With r2SCAN+U, we obtain for As1 Co1 O5 V1 (C2/c) a theoretical direct gap E_g^dir of 1.32 eV.

With r2SCAN+U, we obtain for F6 Fe1 Mn1 (P-421m) a theoretical direct gap E_g^dir of 1.46 eV.

Calculations on Au1 Na5 Sb2 (R-3m) with HSE06 yield a theoretical direct gap E_g^dir of 1.31 eV.

Experimentally, O8 Sr3 V2 (R-3m) has an optical gap of 3.85 eV (rhombohedral, fundamental absorption boundary, optical absorption). With r2SCANh, we obtain for O8 Sr3 V2 (R-3m) a theoretical direct gap E_g^dir of 5.23 eV and a density of 4.50 g/cm³.

Calculations on Ag1 Cl2 Co1 (P-3m1) with HSE06 yield a theoretical direct gap E_g^dir of 1.39 eV.

Calculations on I3 Si1 Tl1 (R3c) with HSE06 yield a theoretical direct gap E_g^dir of 1.40 eV.

Calculations on B1 Cs1 F2 O3 Zn2 (R32) with HSE06 yield a theoretical direct gap E_g^dir of 6.08 eV.

Calculations on Cl6 Pt1 Te2 (P-1) with HSE06 yield a theoretical direct gap E_g^dir of 3.02 eV.

As measured, Hf1 O3 Pb1 (perovskite, Pbam) has a band gap of 3.4 eV (optical measurement). With PBE, we obtain for Hf1 O3 Pb1 (Ima2) a theoretical direct gap E_g^dir of 2.86 eV.

With HSE06, we obtain for calcite LuBO3 (R-3c) a theoretical direct gap E_g^dir of 7.35 eV.

Calculations on Al2 C1 N2 Si1 (P63mc) with HSE06 yield a theoretical direct gap E_g^dir of 5.17 eV.

With HSE06, we obtain for Ag1 Bi1 I6 Rb2 (P-3m1) a theoretical direct gap E_g^dir of 2.68 eV.